Calculated properties

crystal	space group	case	functional	remark	result	lab value
Ag2ZnSiTe4	I-42m	-	r2SCAN	-	heat of formation -0.20 eV per atom	-
CaAl₂O₄	P2₁/m	-	MS1	-	volume per atom 10.5 Å^3/atom	CaAl2O4 (P21/c): volume 12.73 Å³/atom (diffraction)
Mo₂RhC	P6₃/mmc	-	MACE-MPA-0 (machine-learned potential)	without LO-TO splitting	highest Γ-point phonon frequency 384 cm^-1	-
Hf₂TiGeO₈	C222	-	r²SCAN+D3(BJ)	-	calculated direct band gap 3.418 eV	-
K2Bi2O5	P1	-	LDA	-	electron band mass 2.14 m0	-
NaGaGeSe4	I-4	-	vdW-DF3-opt2	-	direction-averaged hole mass m_h (harmonic mean) 0.814 m0	-
ordered Hf₀.₂₅Zr₀.₇₅TaN	I4mm	-	r²SCAN+SOC	-	volume per atom 14.4 Å^3/atom	-
InGeTe₂	R3̄m	-	MACE-MPA-0 (machine-learned potential)	without LO-TO splitting	highest Γ-point phonon frequency 135 cm^-1	-
SrAgIn	C2/m	-	r²SCAN+SOC	-	volume per atom 27.6 Å^3/atom	-
V₂Ru₃	I4/mmm	-	HSE06	-	lowest Γ-point phonon frequency excluding acoustic modes (imaginary reported as negative) 97.57 cm^-1	-
BaGeF₆	R3̄m	-	r2SCAN	-	heat of formation -3.38 eV per atom	-
ScPdCuGe₂	I4̄m2	-	LAK	doubtful: it includes the strain energy of another functional's geometry	heat of formation -0.44 eV per atom	-
Ta₂SiC	Imm2	in the W₂SiC lattice	PBEsol	without LO-TO splitting	highest Γ-point phonon frequency 543 cm^-1	-
Pt₅Mg	P4/mmm	-	r2SCAN	without LO-TO splitting	highest Γ-point phonon frequency 301 cm^-1	-
Cu2ZnGeTe4	I-42m	+1.5% uniaxial strain along [100], other dimensions held	PBEsol	-	calculated VBM–CBM gap 0.00 eV	-
YRu2GeSi	I4mm	+1% biaxial strain in the (001) plane	PET-OMat-S (machine-learned potential)	without LO-TO splitting	highest Γ-point phonon frequency 380 cm^-1	-
Ba2La2InGa3Al4	I4mm	-	PET-OMat-S (machine-learned potential)	-	bulk elastic modulus 30 GPa	-
Sr₂GeO₄	I4/mmm	-	HSE06	-	calculated VBM–CBM gap 4.61 eV	-
KTaF6	Fm-3m	-	SevenNet-l3i5 (machine-learned potential)	-	bulk elastic modulus 17 GPa	-
MgHgZnS₃	Imm2	-	PET-OMAD-S (machine-learned potential)	-	bulk elastic modulus 63 GPa	-
Ba3TiSe5	I4/mcm	-	r2SCAN	-	volume per atom 31.1 Å^3/atom	-
Ca₂Pd₃Ag	R3̄m	-	PBEsol	-	bulk resistivity × MFP, basal plane 15.77 10⁻¹⁶ Ω m²; ρλ figure of merit for c-axis transport 14.93 10⁻¹⁶ Ω m²; ν (Hill average) 0.317; isotropic aggregate V_P 4.556 km s⁻¹; v_t (polycrystal) 2.361 km s⁻¹; Debye temperature from elastic wave velocities 295.1 K	-
Zr₂Ir₃In₂	R3̄m	-	r2SCAN	-	lowest Γ-point phonon frequency excluding acoustic modes (imaginary reported as negative) 72.61 cm^-1	-
MgZn3O4	R-3m	-	PBEsol	-	lowest Γ-point phonon frequency excluding acoustic modes (imaginary reported as negative) 97.45 cm^-1; average κ_L at room temperature 6.273 W/(m·K); lattice thermal conductivity perpendicular to the c axis at room temperature 6.875 W/(m·K); c-axis phonon thermal conductivity κ_ph at room temperature 5.069 W/(m·K); direction-averaged lattice contribution to the thermal conductivity at room temperature with every element isotopically pure 6.363 W/(m·K)	-
NaIn₃P₂Te₂	P4̄m2	-	r2SCAN	-	electron band mass 0.12 m0	-
ordered CdS₀.₂₅Se₀.₅Te₀.₂₅	R3m	+2% biaxial strain parallel to (101̄0), zero out-of-plane strain	HSE06	-	calculated VBM–CBM gap 0.67 eV	-
ordered Cd₀.₂Zn₀.₈Se₀.₈Te₀.₂	R3m	1.5 GPa	Stillinger-Weber (force field)	without LO-TO splitting	highest Γ-point phonon frequency 333 cm^-1	-
LaNiAgGa	R3m	in the LaNiCuGa lattice	rev-vdW-DF2	-	D(E) averaged from about 0.2 eV below to about 0.2 eV above E_F 0.703 states/eV per atom; Fermi-surface average of v_F 3.806 10⁵ m/s	-
SrZrO2Se	P4mm	-	WC	-	calculated VBM–CBM gap 2.17 eV	-
MgLaNi2Bi2	P-3m1	-	MS0	-	heat of formation -0.43 eV per atom	-
Sc3Pd2Ni	P4/mmm	-	MACE-MPA-0 (machine-learned potential)	without LO-TO splitting	highest Γ-point phonon frequency 213 cm^-1	-
ordered MgHf₀.₅Ti₀.₅N₂	P2/m	-	DD-RSH-CAM	-	calculated VBM–CBM gap 1.87 eV	-